Computed values

At the r2SCAN+D3(BJ)-ATM level, In2Ga2PSb3 (space group #166) shows an average volume per atom of 24 A^3/atom. At the SevenNet-l3i5+D3(BJ) (machine-learned potential) level, PbAl2O4 (space group #11) shows an average volume per atom of 12 A^3/atom. When PbAl2O4 (P1) is measured, the volume is 14.14 Å³/atom (diffraction). At the vdW-DF3-opt2 level, Au2PSe (space group #166) shows an average volume per atom of 19 A^3/atom. According to r2SCAN, Mg2ZnHg9S6Te6 (space group #8) has an average volume per atom of 30 A^3/atom. At the WC level, B2Al4As5P (space group P3m1) shows an average volume per atom of 19 A^3/atom. According to PET-OMat-S (machine-learned potential), MgCd2HgSe4 (space group #156) has an average volume per atom of 29 A^3/atom. At the AM05 level, Ti5Te8 (space group #12) shows an average volume per atom of 25 A^3/atom. At the PET-OMat-S (machine-learned potential) level, CoAu2CuSn2 (space group #12) shows an average volume per atom of 18 A^3/atom. At the PET-OMat-S (machine-learned potential) level, Cs3ScF6 (space group Fm-3m) shows an average volume per atom of 23 A^3/atom. At the HSE06 level, WTaMoRu5 (space group #8) shows an average volume per atom of 14 A^3/atom. At the MACE-MPA-0 (machine-learned potential) level, Ni3Tl2SeS (space group #160) shows an average volume per atom of 19 A^3/atom. According to PBEsol, Ba3SrAu2O (space group P1) has an average volume per atom of 31 A^3/atom. According to PET-MAD-S 1.6 (machine-learned potential), BaTiP2 (space group #166) has an average volume per atom of 23 A^3/atom. According to r2SCAN, MgNiC2O6 (space group R-3) has an average volume per atom of 9 A^3/atom. According to PBEsol, MnFe6Ge (space group P-6m2) (remark: doubtful) has an average volume per atom of 11 A^3/atom. According to SG4, ZrTa5B6 (space group #12) (+1% (001) biaxial strain) has an average volume per atom of 12 A^3/atom.